Computed values

According to HSE, tetragonal CuGaSi$_2$As$_4$ (space group I$\bar{4}$2m) has a net magnetic moment of 0.00 μB/atom.
According to r2SCAN+rVV10, tetragonal mercury scandium iodide (HgScI$_5$) (space group I$\bar{4}$) has a net magnetic moment of 0.00 μB/atom.
At the r2SCAN+rVV10 level, tetragonal iron gallium arsenide (FeGa$_3$As$_4$) (space group P$\bar{4}$m2) shows a net magnetic moment of 0.00 μB/atom.
At the r²SCAN level, hexagonal Ba-Pd-Zn compound BaPd$_3$Zn$_2$ (space group P6/mmm) shows a net magnetic moment of 0.00 μB/atom.
At the GGA-PBE level, tetragonal yttrium bismuth selenide (YBiSe) (space group P4/nmm) shows a net magnetic moment of 0.00 μB/atom.
According to GGA-PBE, cubic Zr-Os compound Zr$_3$Os (space group Fm$\bar{3}$m) has a net magnetic moment of 0.00 μB/atom.
According to r2SCAN+rVV10, trigonal LuCdCCl (space group P$\bar{3}$m1) has a net magnetic moment of 0.00 μB/atom.
At the r²SCAN level, W2TcAlSi5 (space group Fmm2) shows a net magnetic moment of 0.00 μB/atom.
According to rev-vdW-DF2, tetragonal Hf-Bi compound Hf$_2$Bi (space group I4/mmm) has a net magnetic moment of 0.00 μB/atom.
According to r²SCAN, orthorhombic Li-Pt-Au compound Li$_2$PtAu (space group Imm2) has a net magnetic moment of 0.00 μB/atom.
At the r²SCAN level, hexagonal Ti-Ir-Ga compound TiIrGa (space group P$\bar{6}$2m) shows a net magnetic moment of 0.00 μB/atom.
According to r²SCAN, orthorhombic lithium iron silicide (LiFe$_2$Si) (space group Pmmn) has a net magnetic moment of 0.00 μB/atom.
At the HSE06+D3 level, orthorhombic SbTeI (antimony telluroiodide) (space group Pnma) shows a net magnetic moment of 0.00 μB/atom.
At the r2SCAN+rVV10 level, suredaite (PbSnS$_3$) shows a net magnetic moment of 0.00 μB/atom.
At the r2SCAN+rVV10 level, tetragonal hafnium tantalum carbide (HfTaC$_2$) (space group P4/nmm) shows a net magnetic moment of 0.00 μB/atom.
According to r2SCAN+rVV10, rhombohedral PbPoF$_6$ (space group R$\bar{3}$) has a net magnetic moment of 0.00 μB/atom.
At the r²SCAN level, tetragonal Li$_3$VO$_4$ (lithium orthovanadate) (space group I$\bar{4}$2m) shows a net magnetic moment of 0.00 μB/atom.
According to r²SCAN, hexagonal Sr-Hf-Sn compound SrHf$_3$Sn$_5$ (space group P6/mmm) has a net magnetic moment of 0.00 μB/atom.
At the r2SCAN+rVV10 level, orthorhombic Na$_2$GeTe$_3$ (space group Cmc2$_1$) shows a net magnetic moment of 0.00 μB/atom.
At the rev-vdW-DF2 level, orthorhombic BeICl (space group I2$_1$2$_1$2$_1$) shows a net magnetic moment of 0.00 μB/atom.
According to r²SCAN, cubic Ca$_4$Ga$_3$Al$_3$O$_{12}$Te (space group P$\bar{4}$3n) has a net magnetic moment of 0.00 μB/atom.
At the r2SCAN+rVV10 level, tetragonal Sr-Ca-Mg-Sn compound Sr$_2$CaMgSn$_2$ (space group P$\bar{4}$m2) shows a net magnetic moment of 0.00 μB/atom.
According to r²SCAN, tetragonal Pd-Hg compound Pd$_2$Hg (space group I4/mmm) has a net magnetic moment of 0.00 μB/atom.
At the r²SCAN level, KTlF2 (space group P4mm) shows a net magnetic moment of 0.00 μB/atom.
According to r²SCAN, tetragonal Ca-Pt compound Ca$_4$Pt$_3$ (space group P4/mmm) has a net magnetic moment of 0.00 μB/atom.
According to r²SCAN, Sr2AsBr (space group R-3m) has a net magnetic moment of 0.00 μB/atom.
At the r²SCAN level, B1 neodymium phosphide (remark: 4f moments left out) shows a net magnetic moment of 0.00 μB/atom.
At the r2SCAN+rVV10 level, LiAgI2 (space group I-42d) shows a net magnetic moment of 0.00 μB/atom.
At the r2SCAN+rVV10 level, cubic lithium indium arsenide (Li$_2$InAs) (space group Fm$\bar{3}$m) shows a net magnetic moment of 0.00 μB/atom.
According to r2SCAN+rVV10, hexagonal Fe$_3$GeTe$_2$ (FGT) (space group P6$_3$/mmc) has a net magnetic moment of 1.16 μB/atom. Experiment gives it a saturation moment per atom of 0.7391 μB (2 K, vibrating-sample magnetometry).
According to r²SCAN, cubic Na-Y-Hg compound NaYHg$_2$ (space group Fm$\bar{3}$m) has a net magnetic moment of 0.00 μB/atom.
According to r²SCAN, trigonal calcium yttrium silicide (CaYSi$_4$) (space group P$\bar{3}$m1) has a net magnetic moment of 0.00 μB/atom.